{"formula": "orthorhombic NbVAl", "sg": "#74", "xc": "PBEsol", "atomic volume [Å^3/atom]": 15.2}
{"formula": "scheelite-type YVO4", "sg": "I41/a", "case": "-3% biaxial strain in the (100) plane", "xc": "r²SCAN", "atomic volume [Å^3/atom]": 11.4, "experiment": "unstrained YVO4 (I41/amd): volume = 13.28 Å³/atom (diffraction)"}
{"formula": "trigonal SrRuIrS6", "sg": "#149", "xc": "HSE06", "atomic volume [Å^3/atom]": 19.0}
{"formula": "Mg3ZnO4", "sg": "Cmmm", "case": "+1.2% biaxial strain in the (001) plane", "xc": "rigid-ion Morse (force field)", "atomic volume [Å^3/atom]": 9.6}
{"formula": "In2GeO", "sg": "I-42d", "xc": "HSE06", "atomic volume [Å^3/atom]": 21.7}
{"formula": "monoclinic Sr2SiF8", "sg": "#12", "xc": "SevenNet-l3i5 (machine-learned potential)", "atomic volume [Å^3/atom]": 14.8}
{"formula": "CaO", "sg": "P42/mnm", "xc": "r²SCAN+SOC", "atomic volume [Å^3/atom]": 18.3, "experiment": "CaO (Fm-3m): volume = 13.97 Å³/atom (293 K, diffraction)"}
{"formula": "hexagonal BaCdOSe", "sg": "#186", "xc": "r²SCAN+D4", "atomic volume [Å^3/atom]": 25.2}
{"formula": "RbCdYCl6", "sg": "P312", "xc": "PBEsol", "atomic volume [Å^3/atom]": 32.1}
{"formula": "rhombohedral CsScS2", "sg": "#160", "xc": "PBEsol", "atomic volume [Å^3/atom]": 24.9}
{"formula": "rhombohedral BaTiO3", "sg": "#160", "case": "P = 5 GPa", "xc": "AM05", "atomic volume [Å^3/atom]": 12.4, "experiment": "BaTiO3 (R3m) at ambient pressure: volume = 12.85 Å³/atom (diffraction)"}
{"formula": "rhombohedral CrMo3Ru2", "sg": "#166", "case": "+2.4% (11-20) biaxial strain", "xc": "HSE06", "atomic volume [Å^3/atom]": 14.8}